Calculated properties

compound  space group  system  functional  volume [Å³ per atom]  experimental value
GaAlNAs  P3m1  -  DFT (PBEsol)  16  -
BaSrGe₂O₆  Fm-3m  -  HSE12  11  -
calcite-type magnesium carbonate  -  10 GPa  r2SCAN+D4  9  MgCO3 (R-3c) at ambient pressure: volume 9.29 Å³/atom (diffraction)
InAl4P4As  R3m  +2% uniaxial strain along [1-100]  MACE-MPA-0 (machine-learned potential)  22  -
TaWSi₂ (tantalum tungsten silicide)  Amm2  -  PET-OMat-S (machine-learned potential)  15  -
B2AsSb  R3m  -  DFT (r2SCAN)  16  -
Ga₄Se₃S₅  P1  (001) in-plane biaxial strain of -2.4%  DFT (LDA)  21  -
Sr₂MgH₆ (strontium magnesium hydride)  P-3m1  -  PET-OMAD-S (machine-learned potential)  12  -